| formula | space group | system | theory | remark | result | expt. |
|---|---|---|---|---|---|---|
| tetragonal K$_{3}$O$_{4}$Cl | I4/mmm | - | HSE06 | - | formation energy per atom -0.85 eV atom⁻¹ | - |
| K2AuBr3Cl | Amm2 | - | PET-MAD-S 1.6 (machine-learned potential) | - | Hill-averaged shear modulus G$_{H}$ 7.99 GPa; isotropic Young's modulus in the Voigt–Reuss–Hill (VRH) scheme 20.09 GPa; maximum phonon frequency at Γ (simulation cell) 232.4 cm^-1; ν (Hill average) 0.258; speed of sound (longitudinal, polycrystalline) 2.480 km s⁻¹; polycrystalline shear wave velocity 1.417 km s⁻¹ | - |
| ZrVGa | P4/nmm | - | PBEsol | - | formation energy per atom -0.41 eV atom⁻¹ | - |
| tetragonal BaCu$_{2}$O$_{2}$ | I4$_{1}$/amd | at 3 gigapascals | rigid-ion Morse (force field) | doubtful: it relaxed to a cell whose proportions differ from the given one's by over 8% | atomic volume 15.2 Å3/atom | BaCu2O2 (I41/amd) at ambient pressure: volume = 16.48 Å³/atom (diffraction) |
| cubic Ba$_{2}$GaTaO$_{6}$ | Fm$\bar{3}$m | - | PBEsol | - | ν (Hill average) 0.272; speed of sound (longitudinal, polycrystalline) 6.039 km s⁻¹; polycrystalline shear wave velocity 3.381 km s⁻¹; Debye temperature Θ$_{D}$ from the average sound velocity 477.2 K | - |
| W2IrRh | Cmmm | - | HSE06 | - | density of electronic states g(E) within roughly 0.2 eV on either side of the Fermi level 0.325 states/eV per atom; mean Fermi speed 9.353 10⁵ m/s | - |
| TiGe3C4 | P3m1 | - | PBEsol | without LO-TO splitting | top zone-centre optical mode 756 cm^-1 | - |
| Ti4GeC2P | P-6m2 | - | r2SCAN-L | doubtful: the average over energy may be far from the value at the Fermi level itself, and can even change the other way | density of electronic states g(E) within roughly 0.2 eV on either side of the Fermi level 0.405 states/eV per atom | - |
| rhombohedral ScY$_{2}$P | R$\bar{3}$m | - | PBEsol | - | calculated E$_{gap}$ 0.00 eV | - |
| TaRh2B4 | Immm | +1.5% uniaxial strain along [001], other dimensions held | SevenNet-0 (machine-learned potential) | doubtful: it relaxed to a cell whose proportions differ from the given one's by over 8%; without LO-TO splitting | top zone-centre optical mode 586 cm^-1 | - |
| FrPtF6 | R-3m | - | r²SCAN | - | density of electronic states g(E) within roughly 0.2 eV on either side of the Fermi level 1.652 states/eV per atom | - |
| tetragonal CsCdAs | P4/nmm | - | PET-MAD-S 1.6 (machine-learned potential) | - | elastic stiffness c44 11.33 GPa; ν (Hill average) 0.227; speed of sound (longitudinal, polycrystalline) 2.603 km s⁻¹; polycrystalline shear wave velocity 1.547 km s⁻¹; Debye temperature Θ$_{D}$ from the average sound velocity 160.8 K | - |
| tetragonal Zr$_{3}$V$_{3}$C$_{5}$N | P4/mmm | - | mTASK | doubtful | electron spin polarization in an energy window around E$_{F}$ 67.47 % | - |
| tetragonal Rh$_{3}$CuNi$_{4}$ | P4/mmm | - | r²SCAN | - | atomic volume 12.1 Å3/atom | - |
| hexagonal RbInPH | P6$_{3}$mc | - | M05-2X | - | calculated lowest direct bandgap 4.150 eV | - |
| α-iron disilicide | - | ε_[001] = -1%, uniaxial | PET-OMat-S (machine-learned potential) | - | frequency of the lowest Γ-point optical mode (negative values denote imaginary frequencies) 216.8 cm^-1 | - |
| Mg3NBi | Pm-3m | - | PBEsol | - | frequency of the lowest Γ-point optical mode (negative values denote imaginary frequencies) 138.3 cm^-1; birefringence Δn (n$_{e}$ − n$_{o}$) 0.000 | - |
| hexagonal Sc$_{3}$Au$_{2}$Zn$_{3}$ | P$\bar{6}$2m | - | PBEsol | - | calculated E$_{gap}$ 0.00 eV | - |
| tetragonal PtNiCu$_{2}$ | I$\bar{4}$m2 | - | r²SCAN | - | calculated density 12.91 g/cm^3; average nearest-neighbor distance 2.576 Å; cell length a 3.693 Å; cell length c 7.186 Å; shortest distance between platinum and a neighbouring atom 2.576 Å | - |
| L12 TiRh$_{3}$ | - | ε_[001] = -1.5%, uniaxial | r²SCAN | - | frequency of the lowest Γ-point optical mode (negative values denote imaginary frequencies) 167.4 cm^-1 | - |
| tetragonal YInSc$_{2}$Te$_{2}$ | P4mm | - | r²SCAN | - | frequency of the lowest Γ-point optical mode (negative values denote imaginary frequencies) 29.55 cm^-1 | - |
| hexagonal HgP$_{2}$ | P6$_{3}$/mmc | - | vdW-DF | - | formation energy per atom -0.07 eV atom⁻¹ | - |
| monoclinic BaSr$_{2}$MgTe$_{4}$ | P2/m | - | r²SCAN | - | direction-averaged hole mass m$_{h}$ (harmonic mean) 0.382 m0 | - |
| AlNi4Sb | F-43m | - | LDA | - | atomic volume 12.4 Å3/atom | - |
| rhombohedral Ca$_{2}$Pd$_{3}$Ga | R$\bar{3}$m | - | SevenNet-0 (machine-learned potential) | - | formation energy per atom -0.80 eV atom⁻¹ | - |
| titania (anatase) | - | - | r2SCAN+D3(BJ) | without LO-TO splitting | top zone-centre optical mode 644 cm^-1 | highest zone-centre phonon = 639 cm⁻¹ (anatase, powder, Raman) |
| monoclinic Pb$_{3}$HgTe$_{4}$ | Pm | - | LDA | - | electron band mass 0.25 m0 | - |
| tetragonal CoPdPt$_{2}$Ni$_{4}$Ge$_{2}$Si$_{2}$ | I4mm | - | MACE-MPA-0 (machine-learned potential) | - | atomic volume 13.0 Å3/atom | - |
| tetragonal K$_{2}$CdCl$_{2}$Br$_{2}$ | I4/mmm | - | SOGGA | doubtful | direction-averaged hole mass m$_{h}$ (harmonic mean) 1.544 m0 | - |
| monoclinic Nb$_{8}$Ni$_{3}$Ru | C2/m | biaxial ε$_{∥}$ = -1%, (001) plane | PBEsol | - | frequency of the lowest Γ-point optical mode (negative values denote imaginary frequencies) 87.17 cm^-1 | - |
| La5Te | P4/mmm | on the lattice of Y5Te | LAK | - | density of electronic states g(E) within roughly 0.2 eV on either side of the Fermi level 1.059 states/eV per atom | - |
| orthorhombic Sc$_{2}$HfS$_{4}$ | Cmmm | - | HSE12s | - | atomic volume 19.5 Å3/atom | - |